Q: What does DFT (r2SCAN) give for La₂Ge₂VN₅ in Amm2, No. 38?
A: The mass per unit volume is 5.95 g/cm3, the ΔE vs. competing phases is 242 meV atom⁻¹, the energy of cohesion is 5.27 eV/atom and the DOS at the Fermi level is 0.01 per eV per atom.

Task: estimate the r2SCAN+U result for Fe3BO6 in Pnma.
Answer: E_form -1.95 eV/atom

Q: What does r2SCAN+U give for Sr₈V₆O₁₉ (strontium vanadium oxide) in C2, No. 5?
A: The E_form is -2.94 eV/atom.

Task: estimate the DFT (r2SCAN) result for intermetallic Ti₃MoMn₆Al₂ in P3m1, No. 156 (remark: the magnetic order is undecided).
Answer: net magnetic moment μ 0.04 Bohr magnetons per atom

Q: What does r2SCAN+U give for NiPtGeO₅ in Cc, No. 9?
A: The maximum on-site magnetic moment is 1.65 Bohr magnetons and the min(E_non-FM) − EFM is -1 meV per magnetic atom.

Task: estimate the r2SCAN+rVV10 result for LaNdMn₂As₂Te₂ in P3m1, No. 156.
Answer: incompressibility 33 GPa

Task: estimate the r2SCAN+U+rVV10 result for Bi2NiHfO6 in Pc.
Answer: E_form -2.06 eV/atom

Q: What does r2SCAN+rVV10 give for Si₃As₂S₃ in P1̄, No. 2?
A: The E_form is -0.42 eV/atom.

Task: estimate the DFT (r2SCAN) result for alumina (010) in Cc, No. 9 (remark: perhaps lowered by a distortion).
Answer: γ_surf 1.25 J/m²
When Al2O3 (phase not stated) is measured, the mean surface energy is 0.905 J/m² (face).

Q: What does HSEsol give for CsAl(PO₄)F in P3, No. 143?
A: The E_form is -2.87 eV/atom.

Task: estimate the spin-polarised G0W0@r2SCAN result for Cu₂In₂O₅ (copper indium oxide) in P2₁2₁2, No. 18 (start: r²SCAN).
Answer: lowest empty d level relative to the conduction band minimum (G0W0 on top of r²SCAN) 0.69 eV

Task: estimate the r2SCAN+U+rVV10 result for MoBr₂F in C2/c, No. 15.
Answer: modulus of elasticity in shear 19 GPa and Young's modulus 48 GPa

Task: estimate the r2SCAN+rVV10 result for K₅NaHg₃PbSn₂ in C2/m, No. 12.
Answer: E_form -0.28 eV/atom

Q: What does hybrid DFT (HSE06) give for ordered CuFeTe₀.₅Se₁.₅ in C2, No. 5?
A: The calculated minimum vertical gap between the valence and conduction bands is 1.30 eV and the bandgap calculated with spin–orbit coupling (SOC) is 1.12 eV.

Q: What does DFT (r2SCAN) give for a (121)-oriented surface of LaVMnB₆ (lanthanum vanadium manganese boride) in Imm2, No. 44?
A: The γ_surf is 2.06 J/m².

Q: What does r2SCAN+rVV10 give for vanadium phosphide in P6̄m2, No. 187?
A: The mean atomic volume is 13.2 Å3/atom.
In experiments on VP (P63/mmc), the volume is 13.62 Å³/atom (diffraction).